DFT results

MgMn2Hg2Te5 [Imm2] was studied in HSE06 hybrid DFT, where its maximum atom-resolved spin moment equals 4.513 μB.

Within GGA-PBEsol, FePd2Cu [I4/mmm] (spins up-up-down-down) is found to have a maximum atom-resolved spin moment of 3.152 μB, a ΔE vs. the FM-start solution of 87.12 meV per Fe atom and a mean density of states in a window of roughly ±0.4 eV centred on EF of 0.703 states/eV per atom.

NiAg2Mn2O6 [R3] (at 6 GPa) was studied in GGA-PBEsol, where its maximum atom-resolved spin moment equals 2.646 μB.

orthorhombic CsKMoOF₅ [Imm2, #44] (-2% equibiaxial strain in (010)) was studied in GGA-PBEsol, where its maximum atom-resolved spin moment equals 0.849 μB, its E_strained − E_unstrained equals 1.681 meV atom⁻¹ and its mean biaxial stress (tension positive) equals -0.395 GPa.

orthorhombic U₃O₈ [Cmmm, #65] (relaxed from C222) was studied in HSE06 hybrid DFT, where its maximum atom-resolved spin moment equals 0.837 μB.

tetragonal La₂NiSnO₆ [P4/mmm, #123] (at p = 1.5 GPa) was studied in r2SCAN meta-GGA, where its maximum atom-resolved spin moment equals 1.673 μB.

trigonal CuMoF₆ [P-3, #147] was studied in WC, where its maximum atom-resolved spin moment equals 2.309 μB.

rhombohedral CrNiF₆ [R-3, #148] (-3% equibiaxial strain in (0001)) was studied in GAM, where its maximum atom-resolved spin moment equals 2.341 μB, its E_strained − E_unstrained equals 4.721 meV atom⁻¹ and its mean biaxial stress (tension positive) equals -1.819 GPa.

monoclinic MnPdSeS₃ [Cm, #8] was studied in HSE06 hybrid DFT, where its maximum atom-resolved spin moment equals 3.491 μB.

rock salt NiO (ferromagnetic (111) planes stacked antiferromagnetically) was studied in r2SCAN meta-GGA, where its maximum atom-resolved spin moment equals 1.525 μB. In the lab, NiO (rhombohedrally distorted rocksalt, antiferromagnetic, Fm-3m) shows an ordered moment of 1.9 μB (for Ni, 7.7 K, neutron powder diffraction).

tetragonal FeAsO₄ [I4₁/a, #88] (at p = 6 GPa) was studied in r2SCAN meta-GGA, where its maximum atom-resolved spin moment equals 4.098 μB. As measured, FeAsO4 (P21/c) at ambient pressure has an ordered moment of 4.01 μB (for Fe, 4.2 K, time-of-flight neutron powder diffraction).

Within r2SCAN meta-GGA, tetragonal Ba₂NiGe₂O₇ [P-42₁m, #113] is found to have a maximum atom-resolved spin moment of 1.632 μB.

Pb2RuBiO6 [Fm-3m] (on the lattice of Ba2RuBiO6) was studied in HSE06 hybrid DFT, where its maximum atom-resolved spin moment equals 2.195 μB.

Within r2SCAN meta-GGA, tetragonal VHfS₄ [I-4, #82] is found to have a maximum atom-resolved spin moment of 1.026 μB.

Within r2SCAN meta-GGA, cubic WRhCoCu [F-43m, #216] (remark: doubtful) is found to have a maximum atom-resolved spin moment of 1.344 μB.

Within HISS, C4H12F2CuN20 [P4nc] is found to have a maximum atom-resolved spin moment of 0.795 μB.

tetragonal VSn₄ [I-42m, #121] was studied in GGA-PBEsol (remark: doubtful), where its maximum atom-resolved spin moment equals 1.260 μB.

trigonal SrNi₂O₆ [P-31m, #162] was studied in TM, where its maximum atom-resolved spin moment equals 0.234 μB.

Within LDA (VWN), rhombohedral ErOF is found to have a maximum atom-resolved spin moment of 2.858 μB.

tetragonal ErPO₄ [I4₁/amd, #141] was studied in HSE06 hybrid DFT, where its maximum atom-resolved spin moment equals 2.964 μB.

hexagonal MnMoIr₆ [P-6m2, #187] (spiral magnetic structure, 120° turn angle) was studied in GGA-PBEsol, where its maximum atom-resolved spin moment equals 2.389 μB and its relative total energy (ferromagnetic start = 0) equals 86.21 meV per Mn atom.

rhodochrosite (MnCO₃) ([0001] axis strained uniaxially by +1%) was studied in r2SCAN meta-GGA, where its maximum atom-resolved spin moment equals 4.565 μB, its E_strained − E_unstrained equals 0.213 meV atom⁻¹ and its σ (uniaxial, tension positive) equals 0.907 GPa. In experiments on unstrained MnCO3 (calcite, R-3c), the ordered moment is 5 μB (for Mn).

Within PBEsol+SOC, hexagonal CrS [P6₃/mmc, #194] (remark: not the ground state) is found to have a maximum atom-resolved spin moment of 2.262 μB and a maximum on-site orbital magnetic moment (absolute value) of 0.007 μB. In experiments on CrS (C2/c), the ordered moment is 3.4 μB (for Cr, 77 K).

rhombohedral ScTi₂AlO₆ [R3, #146] (at the lattice parameters of ScTi₂VO₆) was studied in HSE06 hybrid DFT, where its maximum atom-resolved spin moment equals 0.878 μB.

Within SCAN, trigonal Ba₂MnO₃ [P-3m1, #164] (at p = 8 GPa) is found to have a maximum atom-resolved spin moment of 4.515 μB.

TiSnVS6 [P-31c] was studied in DFT-LDA, where its maximum atom-resolved spin moment equals 0.552 μB.

trigonal RbCoGaF₆ [P-31c, #163] was studied in WC, where its maximum atom-resolved spin moment equals 2.641 μB.

Within GGA-PBEsol, Rb2MgMnF6 [Fm-3m] (spins alternating (001) planes) is found to have a maximum atom-resolved spin moment of 4.549 μB and an E − EFM (FM-initialized reference) of -1.67 meV per Mn atom.

Within r2SCAN meta-GGA, rhombohedral CrWF₆ [R-3, #148] (remark: doubtful: a missing or small moment may come from starting with too little spin, or none) is found to have a maximum atom-resolved spin moment of 3.021 μB.

Within optB86b-vdW+U, tetragonal GdAgOTe [P4/nmm, #129] is found to have a maximum atom-resolved spin moment of 6.848 μB.

Within r2SCAN meta-GGA, monoclinic Na₂BiFeO₄ [P2/m, #10] is found to have a maximum atom-resolved spin moment of 4.026 μB.

tetragonal O [P4₂/mnm, #136] was studied in HSE06+D3(BJ), where its maximum atom-resolved spin moment equals 0.644 μB.